First-principles data

When Ho3S4 (space group Cmmm) is calculated with anisotropic Eliashberg theory in r2SCAN, the anisotropic Eliashberg Tc (r2SCAN) is 0.1 K. In the lab, LaIr2Ge2 (P4/nmm) shows a superconducting temperature of 1.5 K. When LaIr2Ge2 (space group P4/nmm) is calculated with anisotropic Eliashberg theory in r2SCAN, the anisotropic Eliashberg Tc (r2SCAN) is 1.9 K. When Ti3SiO (space group Cmcm) is calculated with anisotropic Eliashberg theory in r2SCAN, the anisotropic Eliashberg Tc (r2SCAN) is 0.0 K. We ran anisotropic Eliashberg theory in r2SCAN on LiPt7 (space group Fm-3m) and found that its anisotropic Eliashberg Tc (r2SCAN) is 0.9 K. When HfTi2Ge (space group Cmcm) is calculated with anisotropic Eliashberg theory in r2SCAN, the anisotropic Eliashberg Tc (r2SCAN) is 0.3 K. We ran anisotropic Eliashberg theory in r2SCAN on Ti2V3C5 (space group C2/m) and found that its anisotropic Eliashberg Tc (r2SCAN) is 12.4 K. We ran anisotropic Eliashberg theory in r2SCAN on SrIn5 (space group P6/mmm) and found that its anisotropic Eliashberg Tc (r2SCAN) is 4.8 K. When HfZr3N4 (space group R-3m) is calculated with anisotropic Eliashberg theory in r2SCAN, the anisotropic Eliashberg Tc (r2SCAN) is 13.4 K.